First-principles data

r2SCAN predicts that Ir3 O8 Ru1 (space group R3̄) has a lattice constant a of 6.911 Å, a lattice constant c of 8.466 Å, a density of 11.46 g/cm³ and a mean distance to the nearest neighbour of 1.992 Å.
r2SCAN gives O5 P1 W1 (space group C2/c) a lattice constant a of 7.128 Å, a lattice constant b of 7.846 Å, a lattice constant c of 7.268 Å, a density of 5.426 g/cm³, a mean distance to the nearest neighbour of 1.631 Å and a β of the conventional cell of 117.4 °.
PBEsol predicts that Al1 Na1 Si1 (space group P4/nmm) has a lattice constant a of 4.104 Å, a lattice constant c of 7.294 Å, a density of 2.110 g/cm³, a mean distance to the nearest neighbour of 2.744 Å, a shortest distance from Na to its first shell of neighbours of 3.110 Å and a longest distance from Na to its first shell of neighbours of 3.521 Å. In experiments on it, a = 4.122, c = 7.363 Å (anti-PbFCl type, tetragonal, XRD).
r2SCAN predicts that N2 Sr1 Zr1 (space group R3̄m) has a lattice constant a of 3.376 Å, a lattice constant c of 17.77 Å, a density of 5.875 g/cm³ and a mean distance to the nearest neighbour of 2.370 Å. Experimentally, it has a = 3.373, c = 17.676 Å (powder X-ray diffraction).
r²SCAN+rVV10 predicts that Bi4 Si1 Te7 (space group P3̄m1) has a lattice constant a of 4.341 Å, a lattice constant c of 24.44 Å, a density of 7.314 g/cm³, a mean distance to the nearest neighbour of 3.047 Å, a shortest distance from Bi to its first shell of neighbours of 3.055 Å and a longest distance from Bi to its first shell of neighbours of 3.272 Å.
HSE06+D3 gives ordered In₀.₈₇₅Ga₀.₁₂₅Se₀.₅S₀.₅ (space group P3m1) a lattice constant a of 3.911 Å, a lattice constant c of 33.72 Å, a density of 4.898 g/cm³, a mean distance to the nearest neighbour of 2.557 Å, a shortest distance from In to its first shell of neighbours of 2.524 Å and a longest distance from In to its first shell of neighbours of 2.795 Å.
r²SCAN+D3(BJ) gives Hf1 Nb1 Pt1 S6 (space group P3m1) a lattice constant a of 3.513 Å, a lattice constant c of 16.96 Å, a density of 6.034 g/cm³, a mean distance to the nearest neighbour of 2.464 Å, a shortest distance from Hf to its first shell of neighbours of 2.511 Å and a longest distance from Hf to its first shell of neighbours of 2.512 Å.
r2SCAN gives Ag1 Ni2 Sn6 (space group C2/m) (-0.75% biaxial strain in the (001) plane) a lattice constant a of 12.84 Å, a lattice constant b of 4.157 Å, a lattice constant c of 9.161 Å, a density of 8.061 g/cm³, a mean distance to the nearest neighbour of 2.673 Å and a shortest distance from Ni to its first shell of neighbours of 2.629 Å.
r2SCAN gives Ca4 O6 Ru1 (space group R3̄c) (-0.8% uniaxial strain along [0001]) a lattice constant a of 9.398 Å, a lattice constant c of 11.00 Å, a density of 4.230 g/cm³, a mean distance to the nearest neighbour of 2.144 Å, a shortest distance from O to its first shell of neighbours of 2.015 Å and a longest distance from O to its first shell of neighbours of 2.015 Å.
r2SCAN gives ScCrW4 (space group Cm) a lattice constant a of 10.10 Å, a lattice constant b of 3.130 Å, a lattice constant c of 6.339 Å, a density of 14.57 g/cm³, a mean distance to the nearest neighbour of 2.658 Å and a β of the conventional cell of 108.7 °.
PBEsol predicts that FeCoB2 (space group Amm2) (+1% biaxial strain in the (100) plane) has a lattice constant a of 2.967 Å, a lattice constant b of 2.859 Å, a lattice constant c of 7.328 Å, a density of 7.286 g/cm³, a mean distance to the nearest neighbour of 1.964 Å and a shortest distance from Co to its first shell of neighbours of 2.102 Å.
HSE06 gives β-Mn₂V₂O₇ a lattice constant a of 6.765 Å, a lattice constant b of 8.718 Å, a lattice constant c of 4.947 Å, a density of 3.801 g/cm³, a mean distance to the nearest neighbour of 1.772 Å and a β of the conventional cell of 104.1 °. Measurements on it find a = 6.713, b = 8.725, c = 4.969 Å (beta, monoclinic, diffraction, on the paper's own axes) and a density of 3.79 g/cm³ (thortveitite type, pycnometry).